formula, symmetry, system, functional, mean atomic volume [Å³ per atom], measured
Dy3Si2O6Cl5, No. 12, -, r2SCAN+rVV10, 19, -
FeWO4Cl, No. 129, -, r2SCAN+rVV10, 16, -
CaRuZnP2, No. 129, nonmagnetic calculation, r²SCAN, 18, -
V2O3, Ia-3, -, r²SCAN, 10, V2O3 (R-3c): volume = 9.88 Å³/atom (diffraction)
TlBiF6, No. 148, -, r²SCAN, 17, -
TiCoSn, F-43m, -, GGA-PBE, 18, volume = 18.08 Å³/atom (diffraction)
alpha-CsReO4, No. 141, -, r²SCAN, 22, -
KCuMnF7, No. 74, -, r2SCAN+U, 14, -
LiGaH4, No. 63, -, r²SCAN, 11, -
Ti2Ru, No. 139, -, GGA-PBEsol, 15, -
Ca2Sn2Si3O12, No. 142, -, r2SCANh, 12, -
Cr3Ru5As4, No. 6, -, GGA-PBE, 15, -
K2CuVSe4, No. 70, nonmagnetic calculation, GGA-PBE, 29, "K2CuVSe4 (Fddd): volume = 27.39 Å³/atom (293 K, diffraction)"
Rb2VO2(AsO4), No. 4, -, r²SCAN, 20, -
Na3AgCu2O6, No. 47, -, r2SCAN+rVV10, 12, -
CsKPtP2, No. 63, -, r2SCANh, 29, -
GaTeCl, No. 156, -, r2SCAN+D4, 31, GaTeCl (Pnnm): volume = 28.80 Å³/atom (diffraction)
NiMnP2O7, No. 5, -, r2SCAN+U, 11, -
CoAsS6, P63, -, GGA-PBE, 23, -
N2S3Cl2, P21, -, r2SCAN+D4, 21, -
Tl3U4O12, No. 229, -, r²SCAN, 17, -
Li3H(NH2)2, No. 1, -, r²SCAN, 9, -
Rh3H8, No. 139, -, r²SCAN, 7, -
YGeTaO6, No. 149, -, GGA-PBE, 12, -
Hf3GeO8, No. 29, -, HSE06, 11, -
Li8Mn2ON4, No. 87, -, r2SCAN+rVV10, 9, -
RuP, P213, no spin, r²SCAN, 13, -
KLiB2O3F2, No. 155, -, r²SCAN, 11, -
Mn6Fe3Si3O16, No. 5, -, r²SCAN, 10, -
Li4SiO4, P-421c, -, r²SCAN, 9, -
Fe3RuSi4, No. 123, -, r²SCAN, 11, -
Li3Cd2Fe3S8, No. 9, -, r2SCAN+rVV10, 21, -